Simulation summary

Within DFT-PBE, trigonal InAlN₂ in P3m1 is found to have a computed Eg of 1.0 eV. In the lab, Al0.5In0.5N (alloy, wurtzite, P63mc) shows an optical gap of 2.56 eV (film, sputtered on sapphire, degenerate n-type 10^20-10^21 cm-3, Burstein-Moss shifted). InTe in C2/m was studied in PBE+D3(BJ) (remark: doubtful: the gap is so narrow that the bands may be crossed or inverted), where its computed Eg equals 0.1 eV. Experiment gives InTe (I4/mcm) a band gap of 0.22 eV (polycrystal, optical absorption). Within PBE+SOC, monoclinic Ti₂SiGe in C2/m (+1.2% biaxial strain in the (001) plane) is found to have a computed Eg of 0.0 eV. rhombohedral CdB₂ZrO₆ in R-3 was studied in revTPSS, where its computed Eg equals 3.8 eV. hexagonal Sc₂H₃P₃O₉ in P6₃/m was studied in DFT-PBE, where its computed Eg equals 4.7 eV. trigonal Al₈P₂As₃Sb₃ in P3m1 (-2.4% uniaxial strain along [0001]) was studied in DFT-PBE (remark: doubtful: the gap is so narrow that the bands may be crossed or inverted), where its computed Eg equals 0.0 eV. monoclinic CuScI₃Br in Cm was studied in DFT (r2SCAN), where its computed Eg equals 0.6 eV. Within LDA+U, α-FeSO4 in Cmcm is found to have a computed Eg of 3.8 eV. A sheet of WSeTe was studied in PW91, where its computed Eg equals 1.2 eV. Within DFT (r2SCAN), orthorhombic TiGeSi₂O₈ in Immm (+1% biaxial strain in the (100) plane) is found to have a computed Eg of 2.2 eV. Within PBEsol+D3(BJ), cubic boron nitride in F-43m is found to have a computed Eg of 4.3 eV. When it is measured, the band gap is 6.22 eV (zincblende). Within rSCAN, orthorhombic TaMoNbWN₄ in Pmm2 is found to have a computed Eg of 0.0 eV. An isolated sheet of SnSb₂Te₄ was studied in HSE06@PBE (remark: doubtful: the step to a band edge, which was taken from another method's bands, may not hold here), where its computed Eg equals 0.8 eV. Within DFT-PBEsol, NbWCO in Pmma (on the lattice of NbWCN) is found to have a computed Eg of 0.0 eV. TaNbCN in P3m1 (+2.4% biaxial strain in the (0001) plane) was studied in PW91, where its computed Eg equals 0.0 eV. tetragonal Ge₂ZrTiO₆ in P4mm was studied in r2SCAN0, where its computed Eg equals 3.4 eV.